Computed values

γ-Si$_3$N$_4$ was studied in hybrid DFT (HSE06), where its volume per atom equals 8.2 Å3/atom. In the lab, Si3N4 (P63/m) shows a volume of 10.39 Å³/atom (150 K, diffraction).
Within r2SCAN, for the best-conducting or the mean polarisation, ScPtSn [F-43m] is found to have an energy of the lowest-lying plasmon mode for the most conducting or the mean polarization of 13.45 eV.
Within DFT (r2SCAN), hexagonal Na$_6$ZnO$_4$ (sodium zinc oxide) [P6$_3$mc, No. 186] is found to have a pressure dependence of the mean index of refraction d⟨n⟩/dP of -5.05 10⁻³ per GPa, a highest photoelastic stress coefficient of 3.01 per TPa, a highest AO figure of merit for longitudinal acoustic waves of 1.61 10⁻¹⁵ s³/kg and a max. Brillouin FOM (n⁷p²/ρv) of 53.7 10⁻⁹ m² s/kg.
TiRh7 [Fm-3m] was studied in DFT (r2SCAN), where its total magnetic moment per atom equals 0.00 μB per atom.